DFT results

KLiNb2O6 [R3]
functional: PBE
reciprocal of the direction-averaged inverse hole effective mass: 1.758 m_0

ordered Ba0.5Sr0.5O [P4/mmm]
functional: HSE06@PBE
computed band-gap energy: 3.7 eV

Nb6CN2 [P312]
functional: vdW-DF-cx
density of states within about 0.2 eV of the Fermi energy: 0.338 states/eV per atom

Pb2MnCdO4 [P4/mmm]
functional: LAK
computed band-gap energy: 0.0 eV

tetragonal WSi2 [I4/mmm]
functional: optB88-vdW
volume: 14 Å³ per atom
measured: volume 13.48 Å³/atom (diffraction)

aluminum arsenide [Pa-3]
functional: GFN1-xTB (tight binding)
incompressibility: 67 GPa
measured: AlAs (zincblende, F-43m): bulk modulus 77.9 GPa

La3Cr5SiO14 [P3]
functional: PBE+U
max. atomic spin moment ms: 2.960 μ_B

Tl6NbAsSe8 [P-43m], biaxially strained by -3% in the (001) plane, cell otherwise fixed
functional: PBE
mean nearest-neighbour (NN) spacing: 2.703 angstrom
shortest bond length from Se to its first coordination sphere: 2.375 angstrom
largest Se–ligand distance in the first coordination shell: 2.416 angstrom

W3MoO12 [P4], -3% biaxial strain in the (001) plane
functional: PET-OMAD-S (machine-learned potential)
E_strained − E_unstrained: 13.13 meV atom⁻¹
avg. in-plane stress (+ = tension): -5.775 GPa

ZrGa3 [Pm-3m]
functional: LDA
volume: 16 Å³ per atom
measured: ZrGa3 (I4/mmm): volume 17.21 Å³/atom (diffraction)

W2MoO9 [Cmmm], +1% (010) biaxial strain
functional: PBE
volume: 16 Å³ per atom

Bi4O3Se3, sheet
functional: PBE
mean nearest-neighbour (NN) spacing: 2.514 angstrom
geometric thickness (center to center of the outermost atoms): 6.699 angstrom
unit-cell parameter a: 3.873 angstrom
lattice constant b: 6.860 angstrom
average distance from the O site to the atoms in its nearest-neighbour shell: 2.531 angstrom

Y2InN3 [C2/m]
functional: rev-vdW-DF2
computed band-gap energy: 1.6 eV

BiRuV2O6 [R3]
functional: WC
remark: not the ground state
density of states within about 0.2 eV of the Fermi energy: 0.900 states/eV per atom
spin polarization near the Fermi level: 6.61 %
max. atomic spin moment ms: 1.006 μ_B

Mg3Al4 [C2/m], +1% (001) biaxial strain
functional: PBE
computed band-gap energy: 0.0 eV

Ba2SrTi3O9 [Cmmm], 20 GPa
functional: PBEsol
computed band-gap energy: 1.9 eV

Pb5Ge11 [P3m1]
functional: LDA
volume: 26 Å³ per atom

LuGa3O6 [Cm]
functional: MACE-MPA-0 (machine-learned potential)
remark: without LO-TO splitting
highest phonon wavenumber at q = 0 (without LO–TO splitting): 745 cm⁻¹

InPNi2O6 [R3]
functional: HSEsol
net spin moment: 0.0 Bohr magnetons per atom

NaMgAs [P4/nmm], -1.2% (001) biaxial strain
functional: PBE
unit-cell parameter a: 4.366 angstrom
lattice parameter c: 7.226 angstrom
D_calc: 2.946 g/cc
mean nearest-neighbour (NN) spacing: 2.798 angstrom
shortest bond length from Mg to its first coordination sphere: 2.696 angstrom
largest Mg–ligand distance in the first coordination shell: 2.696 angstrom
measured: unstrained NaMgAs (P4/nmm): a = 4.417, c = 7.13 Å (diffraction)

SnSi13 [R3]
functional: GFN1-xTB (tight binding)
transverse wave speed cT in a polycrystalline solid: 4.169 km s⁻¹
Debye temperature from elastic wave velocities: 489.9 K

fcc nickel
functional: r2SCAN
net spin moment: 0.7 Bohr magnetons per atom
measured: saturation moment per atom 0.616 μB (near 0 K)

Li3PbC2 [Imm2]
functional: PBE
D_calc: 4.038 g/cc
mean nearest-neighbour (NN) spacing: 1.949 angstrom
unit-cell parameter a: 3.951 angstrom
lattice constant b: 5.444 angstrom
lattice parameter c: 19.28 angstrom
average distance from the Pb site to the atoms in its nearest-neighbour shell: 2.116 angstrom

bismuth ferrite [R3c], ferromagnetic configuration
functional: PBEsol
net spin moment: 0.7 Bohr magnetons per atom
measured: BiFeO3 (perovskite): saturation moment per atom 0.01 μB (in a saturating field, 5 K, weak ferromagnetism of canted antiferromagnet, epitaxial film, SQUID magnetometry)